formula; space group; case; method; remark; result; observed
orthorhombic CoPtSi2; Pmn21, no. 31; -; MACE-MPA-0 (machine-learned potential); -; volume 13.5 Å³/atom; -
wurtzite OZn (10-10); P63mc, no. 186; 5.6 Å slab; DFT-LDA; -; surface energy 1.34 J/m2; -
hexagonal NaSbSn; P63mc, no. 186; Se atom occupying a Sb lattice site, 1/8 substitution; r2SCAN meta-GGA; doubtful; substitution energy -0.41 eV; -
zinc-blende HgSe; F-43m; (110) surface, 6.5 Å film; HSE06 hybrid DFT; -; ionization energy 5.79 eV; HgSe (F-43m): ionisation energy = 5.8 eV (photoelectric threshold)
O2Si; -; (001) thin film, t ≈ 9 Å, outermost O atoms replaced with Se; HSE06@PBE; -; electron affinity 3.74 eV; -
fluorite-type BaF2 (111); -; 14.4 Å slab; HSE06@PBE; -; electron affinity 0.93 eV; -
hexagonal NbP (11-20); P-6m2, no. 187; 11.5 Å slab; r2SCAN meta-GGA; -; calculated band gap 0.00 eV; bulk NbP (non-centrosymmetric tetragonal, I41md): band gap = 0 eV (metallic, no gap)
rhombohedral As2PbSe2Te2; R-3m, no. 166; ultrathin sheet, number of layers: 1; rVV10; -; electron affinity 4.60 eV; -